First-principles data

tetragonal BiIO
functional: r2SCAN+rVV10 with independent particles and r2SCAN+rVV10's gap, at long wavelengths
long-wave birefringence by independent particles: 0.248
long-wave refractive index by independent particles: 2.74

BaBeS2 (space group I-4m2)
functional: r2SCAN+rVV10 with independent particles and HSE06's gap, at long wavelengths
long-wave birefringence by independent particles: 0.008
long-wave refractive index by independent particles: 2.36

Br3OY (space group No. 4)
functional: r2SCAN+rVV10 with independent particles and HSE06's gap, at long wavelengths
long-wave birefringence by independent particles: 0.683
long-wave refractive index by independent particles: 2.17

SnSe (space group Cmc21)
functional: r2SCAN+rVV10 with independent particles and HSE06's gap, at long wavelengths
long-wave birefringence by independent particles: 0.363
long-wave refractive index by independent particles: 3.90
observed: SnSe (Pnma): refractive index = 3.595 (long-wavelength limit, n infinity)

KAuSnS4 (space group P-1)
functional: r2SCAN+rVV10 with independent particles and HSE06's gap, at long wavelengths
long-wave birefringence by independent particles: 0.671
long-wave refractive index by independent particles: 2.26

As2Ca3H4Zn2 (space group No. 139)
functional: r2SCAN with independent particles and r2SCAN's gap, at long wavelengths
long-wave birefringence by independent particles: 0.016
long-wave refractive index by independent particles: 2.83

Cd2ZnTe3 (space group C2)
functional: r2SCAN+rVV10 with independent particles and r2SCAN+rVV10's gap, at long wavelengths
long-wave birefringence by independent particles: 0.015
long-wave refractive index by independent particles: 2.81

Na4Te3 (space group No. 166)
functional: r2SCAN+rVV10 with independent particles and HSE06's gap, at long wavelengths
long-wave birefringence by independent particles: 1.207
long-wave refractive index by independent particles: 2.49

GeHfTe4 (space group No. 36)
functional: r2SCAN+rVV10 with independent particles and G0W0's gap, at long wavelengths
long-wave birefringence by independent particles: 0.577
long-wave refractive index by independent particles: 3.62

CCuNaO3 (space group No. 62)
functional: r2SCAN+rVV10 with independent particles and HSE06's gap, at long wavelengths
long-wave birefringence by independent particles: 0.236
long-wave refractive index by independent particles: 1.84

CuI2SbSr2 (space group No. 160)
functional: r2SCAN+rVV10 with independent particles and HSE06's gap, at long wavelengths
long-wave birefringence by independent particles: 0.325
long-wave refractive index by independent particles: 2.48

Ba2InO3Cl (space group P4/nmm)
functional: r2SCAN with independent particles and G0W0's gap, at long wavelengths
long-wave birefringence by independent particles: 0.003
long-wave refractive index by independent particles: 1.89

beta-O2Sb
functional: r2SCAN with independent particles and HSE06's gap, at long wavelengths
long-wave birefringence by independent particles: 0.122
long-wave refractive index by independent particles: 2.14
observed: O2Sb (phase not stated): refractive index = 2 (at 589 nm, 298 K)

As2MgO10Ti2 (space group No. 14)
functional: r2SCAN with independent particles and HSE06's gap, at long wavelengths
long-wave birefringence by independent particles: 0.155
long-wave refractive index by independent particles: 1.88

AsGePZn (space group No. 24)
functional: r2SCAN with independent particles and r2SCAN's gap, at long wavelengths
long-wave birefringence by independent particles: 0.044
long-wave refractive index by independent particles: 3.49

SrAg2GeS4 (space group I-42m)
functional: r2SCAN with independent particles and r2SCAN's gap, at long wavelengths
long-wave birefringence by independent particles: 0.236
long-wave refractive index by independent particles: 2.55

GaTiO3I (space group R-3)
functional: r2SCAN with independent particles and G0W0's gap, at long wavelengths
long-wave birefringence by independent particles: 0.121
long-wave refractive index by independent particles: 1.83

Br2Cl2Te (space group No. 13)
functional: r2SCAN+rVV10 with independent particles and HSE06's gap, at long wavelengths
long-wave birefringence by independent particles: 0.277
long-wave refractive index by independent particles: 2.30

LiMoO6Ta (space group No. 113)
functional: r2SCAN with independent particles and G0W0's gap, at long wavelengths
long-wave birefringence by independent particles: 0.068
long-wave refractive index by independent particles: 2.20

BaTi(AsO4)2 (space group C2/m)
functional: r2SCAN with independent particles and HSE06's gap, at long wavelengths
long-wave birefringence by independent particles: 0.044
long-wave refractive index by independent particles: 1.83

CsMoO6Ta (space group No. 46)
functional: r2SCAN with independent particles and G0W0's gap, at long wavelengths
long-wave birefringence by independent particles: 0.094
long-wave refractive index by independent particles: 2.11

Rb2Na2BaP2 (space group P21/m)
functional: r2SCAN+rVV10 with independent particles and HSE06's gap, at long wavelengths
long-wave birefringence by independent particles: 0.020
long-wave refractive index by independent particles: 2.60

F15Hg8O4Sb3 (space group No. 1)
functional: r2SCAN with independent particles and HSE06's gap, at long wavelengths
long-wave birefringence by independent particles: 0.393
long-wave refractive index by independent particles: 1.81

KSnGeH (space group P3m1)
functional: r2SCAN with independent particles and r2SCAN's gap, at long wavelengths
long-wave birefringence by independent particles: 0.978
long-wave refractive index by independent particles: 3.22

pyrochlore O7Ti2Y2
functional: r2SCAN with independent particles and HSE06's gap, at long wavelengths
long-wave birefringence by independent particles: 0.000
long-wave refractive index by independent particles: 2.18
observed: refractive index = 2.34 (quoted bulk value)

Zn4Al4Mo3O16 (space group P63mc)
functional: r2SCAN with independent particles and HSE06's gap, at long wavelengths
long-wave birefringence by independent particles: 0.261
long-wave refractive index by independent particles: 2.22

F6Hg3Sn (space group No. 14)
functional: r2SCAN with independent particles and HSE06's gap, at long wavelengths
long-wave birefringence by independent particles: 0.551
long-wave refractive index by independent particles: 1.92

SiC (space group P63/mmc)
functional: r2SCAN+rVV10 with independent particles and HSE06's gap, at long wavelengths
long-wave birefringence by independent particles: 0.705
long-wave refractive index by independent particles: 2.69
observed: SiC (phase not stated): size of the birefringence = 0.043 (single crystal, at 589 nm); SiC (α, P63mc): refractive index = 2.68

Ba2Zn2As2O (space group P-6m2)
functional: r2SCAN with independent particles and r2SCAN's gap, at long wavelengths
long-wave birefringence by independent particles: 0.593
long-wave refractive index by independent particles: 3.13

SbOBr (space group Pcca)
functional: r2SCAN with independent particles and HSE06's gap, at long wavelengths
long-wave birefringence by independent particles: 0.094
long-wave refractive index by independent particles: 2.23

gamma-SnF2 (space group P41212)
functional: r2SCAN+rVV10 with independent particles and HSE06's gap, at long wavelengths
long-wave birefringence by independent particles: 0.026
long-wave refractive index by independent particles: 1.85

Ba2O6SnTi (space group No. 99)
functional: r2SCAN with independent particles and G0W0's gap, at long wavelengths
long-wave birefringence by independent particles: 0.007
long-wave refractive index by independent particles: 2.04